Computed values

Calculations on Sc2ZrPdPt2 (#15) (biaxially strained by +1% in the (001) plane) with HSE06 yield a calculated band gap of 0.00 eV. In the lab, unstrained TiGe2 (Fddd) shows a band gap of 0 eV (metallic, no gap). With HSE06, we obtain for TiGe2 (#139) (in the WGe2 lattice) a calculated band gap of 0.00 eV. When unstrained GaAs (sphalerite, F-43m) is measured, the band gap is 1.42 eV (298 K). Calculations on wurtzite GaAs (biaxially strained by -0.5% in the (11-20) plane) with SCAN0 yield a calculated band gap of 2.13 eV. With HSE06, we obtain for Sc2HfGa5 (#107) a calculated band gap of 0.00 eV. With PBEsol+D3, we obtain for ordered Cd0.25Hg0.5Zn0.25Te (#115) (remark: doubtful: the gap is so narrow that the bands may be crossed or inverted) a calculated band gap of 0.12 eV. Measurements on In0.8Ga0.2N (alloy, P63mc) find a band gap of 0.98 eV (film, 10 K, photoluminescence). Calculations on ordered In0.8Ga0.2N (#82) with BLYP yield a calculated band gap of 0.00 eV. With HSE06+D3(BJ), we obtain for ZrVS4 (#8) a calculated band gap of 0.00 eV. Experiment gives CuAlTe2 (I-42d) a band gap of 2.06 eV (approximate). Calculations on CuAlTe2 (#166) with HSE12s yield a calculated band gap of 0.00 eV.